Calculated properties

B2 NiAl
functional: r2SCAN, from the optical spectrum
free-carrier plasma frequency ωp: 7.31 eV

cubic Lu2Pt2O7 [#227], gap: own, wavelength: 295, thickness: 500
functional: r2SCAN with independent particles and r2SCANh's gap
spread of the absorption onset energy E_onset between polarisations: 0.00 eV
α(295 nm): 7.51 per μm
photovoltaic efficiency limit for an absorber thickness of 500 nm: 1.1 %
high-frequency dielectric constant ε∞ in the independent-particle approximation: 5.87
Vd: 17.8

trigonal RbPSe3 [#152]
functional: r2SCAN+rVV10
bulk modulus K: 18 GPa

monoclinic LuMoO4 [#15]
functional: DFT-HSE06
remark: without scattering by spins
phonon thermal conductivity along a at 300 K from the BTE with HSE06 force constants: 5.53 W m⁻¹ K⁻¹
κ_lat along the b axis at 300 K from the phonon Boltzmann equation in HSE06: 4.42 W m⁻¹ K⁻¹
lattice thermal cond. κ_latt ∥ c (T = 300 K, HSE06, Boltzmann eq.): 5.69 W m⁻¹ K⁻¹
average isotopically pure lattice thermal conductivity at 300 K (BTE, HSE06): 5.26 W m⁻¹ K⁻¹
maximum directional lattice thermal conductivity κ_lat at T = 300 K (BTE with HSE06 force constants): 5.77 W m⁻¹ K⁻¹

B2 FeRh [#221]
functional: DFT-r2SCAN
maximum magnetic moment on an individual atom: 3.43 μ_B
magnetisation μ0M: 1.91 T
absolute value of the spin polarization at EF: 83 %
energy gain of the FM state over the most stable alternative spin configuration: 56 meV per magnetic atom
experiment: ordered moment 3.3 μB (for Fe, in the antiferromagnetic phase, by neutron diffraction), saturation moment per atom 1.85 μB (CsCl-type, polycrystal, 52.0 at.% Rh; high-temperature ferromagnetic phase, extrapolated to 0 K, magnetization)

α-Ta2C [P-3m1]
functional: phonons alone in r2SCAN, at 300 K
electron mean free path λ at 300 K (r2SCAN): 17.6 nm

trigonal MgAl2Ge2 [#164]
functional: DFT-r2SCAN
bulk modulus K: 67 GPa

orthorhombic Hf2AlSi(001) [#38]
functional: DFT-r2SCAN
surface energy σ: 2.17 J/m2